AM05 predicts that L12 AuCu3 in Pm-3m (+2% uniaxial strain along [001]) has a lowest Γ-point phonon frequency excluding acoustic modes (imaginary reported as negative) of 112.1 cm-1.
SevenNet-0+D3(BJ) (machine-learned potential) gives YAlO3 in P3m1 (remark: without LO-TO splitting) a highest Γ-point phonon frequency of 725 cm-1.
MACE-MPA-0 (machine-learned potential) predicts that ordered W0.5Mo0.5O3 in P4212 has a V/N of 14 Å³/atom.
LDA gives ordered Si2.5Ge0.5P4 in Cc a formation energy of 0.0 eV per atom.
GGA-PBEsol gives calcite-type SrCO3 in R-3c (+1.5% uniaxial strain along [1-100]) an E(ε) − E(0) of 0.537 meV/atom and a longitudinal stress in uniaxial tension (+) or compression (−) of 0.880 GPa.
PET-OMat-S (machine-learned potential) gives CrNiSe2 in P-3m1 (-0.8% uniaxial strain along [1-100]) a V/N of 17 Å³/atom.
PET-MAD-S 1.6 (machine-learned potential) predicts that Al3PAsSb in P3m1 has a bulk modulus of 64 GPa.
SevenNet-0 (machine-learned potential) predicts that SnGeSeS3 in P1 (-1.5% uniaxial strain along [001]) has an E(ε) − E(0) of 0.466 meV/atom and a longitudinal stress in uniaxial tension (+) or compression (−) of -0.311 GPa.
PET-OMAD-S (machine-learned potential) predicts that La2Lu2Si3 in P-6m2 (at 1.5 GPa) has a V/N of 29 Å³/atom.
GGA-PBEsol predicts that rock-salt HfN in Fm-3m (+1.2% biaxial strain in the (001) plane) has a ρ_calc of 13.85 g/cm3, a mean nearest-neighbour distance of 2.235 angstrom, a d_min(N–first shell) of 2.235 angstrom, a longest center-to-vertex distance in the N coordination polyhedron of 2.272 angstrom and a lattice strain perpendicular to the (001) planes of -0.448 %. As measured, unstrained HfN (Fm-3m) has a density of 14 g/cm³ (theoretical density).
r²SCAN gives Ta2Nb3C2N3 in Amm2 (-1% biaxial strain in the (001) plane) a density of electronic states g(E) within roughly 0.2 eV on either side of the Fermi level of 0.474 states/eV per atom, an E(ε) − E(0) of 5.229 meV/atom and a mean in-plane normal stress in the tension-positive convention of -7.398 GPa.
MACE-MPA-0 (machine-learned potential) gives Pb3ZrTi2O9 in Pmm2 (+1.5% uniaxial strain along [100], other dimensions held) (remark: doubtful: it relaxed to a cell whose proportions differ from the given one's by over 8%) an E(ε) − E(0) of 1.646 meV/atom and a longitudinal stress in uniaxial tension (+) or compression (−) of 2.335 GPa.
PET-MAD-S 1.6 (machine-learned potential) predicts that In3PAs2 in Cmc21 has a bulk modulus of 59 GPa.
GGA-PBE predicts that Sc4GeAlC2 in P-6m2 (+1.5% uniaxial strain along [0001]) has a lattice parameter a of 3.296 angstrom, a length of lattice vector c of 14.78 angstrom, a ρ_calc of 3.624 g/cm3, a mean nearest-neighbour distance of 2.481 angstrom, a d_min(Sc–first shell) of 2.274 angstrom and a longest center-to-vertex distance in the Sc coordination polyhedron of 2.275 angstrom.
GFN1-xTB (tight binding) predicts that AlB3N4 in Pm (-2% uniaxial strain along [100]) has an average electron effective mass of 0.55 m_0.
GGA-PBE gives GeSi2P4 in P21/m (+2.4% biaxial strain in the (100) plane) a calculated E_g of 0.0 eV.
r²SCAN predicts that CuAlTi2O6 in R3 (remark: doubtful) has a mean clamped-ion dielectric constant of 8.156 and a long-wavelength refractive index n_∞ averaged over polarisation directions of 2.856.
r2SCAN+D3(BJ) predicts that CdI2-type MgI2 in P-3m1 has a V/N of 34 Å³/atom. Measurements on MgI2 (P-3m1) find a volume of 34.18 Å³/atom (150 K, diffraction).
revPBE gives 4H-SiC in P63mc (-2.4% uniaxial strain along [0001]) a V/N of 10 Å³/atom. In experiments on unstrained SiC (R3m), the volume is 10.36 Å³/atom (diffraction).
MACE-MPA-0 (machine-learned potential) predicts that φ-AgIn2 in I4/mcm (+2.4% biaxial strain in the (100) plane) has a V/N of 24 Å³/atom. In experiments on unstrained AgIn2 (I4/mcm), the volume is 22.17 Å³/atom (diffraction).
LDA gives ordered Sn0.25Ge0.75Se in Pm (+1.5% uniaxial strain along [010], other dimensions held) an E(ε) − E(0) of 1.358 meV/atom and a longitudinal stress in uniaxial tension (+) or compression (−) of 1.394 GPa.
EAM (force field) predicts that A15 Mo3Pt (-0.8% uniaxial strain along [111]) has an E(ε) − E(0) of 0.769 meV/atom and a longitudinal stress in uniaxial tension (+) or compression (−) of -1.911 GPa.
MACE-MPA-0 (machine-learned potential) predicts that Cu5AgSn2 in Pmm2 (remark: without LO-TO splitting) has a highest Γ-point phonon frequency of 187 cm-1.
r2SCAN+rVV10 gives rock salt InN in Fm-3m (on the lattice of HfN) a calculated minimum vertical band gap of 2.336 eV. In experiments on unstrained InN (P63mc), the band gap is 0.68 eV (300 K, direct).